Simulation summary

α-germanium / GGA-PBE / polycrystalline shear modulus in the Voigt-Reuss-Hill approximation 43.37 GPa / VRH Young's modulus 103.8 GPa / C11 101.2 GPa / C12 35.05 GPa / C44 52.02 GPa / Poisson's ratio (Voigt–Reuss–Hill average) 0.197; vs lab value: shear modulus = 56.6 GPa (diamond, isotropic polycrystal average), Young's modulus = 131.6 GPa (isotropic aggregate from single-crystal data), C11 = 128.5 GPa, C12 = 48.3 GPa (single crystal, 298 K, adiabatic), C44 = 66.8 GPa (diamond cubic, single crystal, 298 K, n-type, 45 ohm cm), Poisson's ratio = 0.28
monoclinic Pt3NiGe2Si2 (space group #6) / SevenNet-0 (machine-learned potential) / polycrystalline shear modulus in the Voigt-Reuss-Hill approximation 25.37 GPa / VRH Young's modulus 71.90 GPa
PbSiO3 (space group Pm-3m) / MACE-MPA-0 (machine-learned potential) / polycrystalline shear modulus in the Voigt-Reuss-Hill approximation 69.78 GPa / VRH Young's modulus 180.8 GPa / C11 167.8 GPa / C12 137.6 GPa / C44 167.1 GPa / Poisson's ratio (Voigt–Reuss–Hill average) 0.296; vs lab value: PbSiO3 (amorphous): Young's modulus = 44.08 GPa
orthorhombic silicon dioxide (space group #33) / non-SCC DFTB (tight binding) / polycrystalline shear modulus in the Voigt-Reuss-Hill approximation 33.75 GPa / VRH Young's modulus 66.66 GPa / Poisson's ratio (Voigt–Reuss–Hill average) -0.013 / polycrystalline P-wave velocity 5.286 km/s / aggregate shear-wave velocity V_S 3.761 km/s / Debye temperature (elastic) 504.0 K; vs lab value: SiO2 (amorphous): transverse speed of sound = 3.76 km/s; SiO2 (amorphous, fused quartz): longitudinal speed of sound = 5.96 km/s; SiO2 (amorphous, glass): shear modulus = 31 GPa; SiO2 (amorphous, vitreous): Young's modulus = 73 GPa (298 K), Poisson's ratio = 0.17 (298 K); SiO2 (α, P3121): Debye temperature = 572 K (calorimetric, from low-temperature specific heat)